Ga4Al2P3Sb3 [P-4m2] (on the lattice of Ga4Al2P3As3) was studied in DFT (LDA), where its calculated E_gap equals 0.3 eV.
Within PET-OMat-S (machine-learned potential), Pd4SnN4 [P-43m] is found to have a minimum optical phonon frequency ω_min at the Γ point (imaginary modes negative) of -107.1 cm-1.
cubic ordered Sc0.75Al0.25N [P-43m] was studied in GLLB-SC, where its calculated E_g^dir equals 4.647 eV.
Within r2SCAN+rVV10, hexagonal ordered ZrRuAs0.5P0.5 [P-6] is found to have a density of states within about 0.4 eV of the Fermi energy of 0.449 states/eV per atom.
Within DFT (PBE), tetragonal lanthanum niobate (LaNbO4) [P-4m2] is found to have a volume per atom of 13 Å³/atom. In the lab, LaNbO4 (C2/c) shows a volume of 13.95 Å³/atom (diffraction).
Within MS2, a two-dimensional crystal of Hf3SeS5 is found to have an IP of 6.4 eV.
Within HSE06@PBE, rhombohedral ordered Ge1.5Si1.5N4 [R3] (uniaxial [0001] strain of +1.5%, laterally clamped) is found to have a calculated E_g^dir of 4.510 eV.
Within DFT (r2SCAN), tetragonal BaAl4 [I4/mmm] ((001)-plane biaxial strain: +1.5%) is found to have an out-of-plane strain ε_⊥ for the (001) orientation of -0.850 %.
trigonal Sc5AlN6 [P31m] was studied in PET-OMat-S (machine-learned potential), where its volume per atom equals 13 Å³/atom.
Within DFT (PBEsol), trigonal PrSmO3 [P3m1] is found to have a max. atomic spin moment m_s of 5.098 μ_B and a relative energy vs. P2/m ordering of 3.522 meV per atom.
Within DFT (PBEsol), hexagonal K5AgSe3 [P-62m] is found to have a lattice parameter a of 8.801 Å, a c of 4.776 Å, a theoretical density of 2.800 g/cm^3 and a mean distance to the closest neighbouring atom of 2.953 Å.
trigonal ordered In0.5Al0.5N [P3m1] ((0001)-plane biaxial strain: +0.8%) was studied in WC, where its calculated E_gap equals 1.0 eV. As measured, In0.5Al0.5N (alloy, wurtzite, P63mc) has an optical gap of 2.56 eV (film, sputtered on sapphire, degenerate n-type 10^20-10^21 cm-3, Burstein-Moss shifted).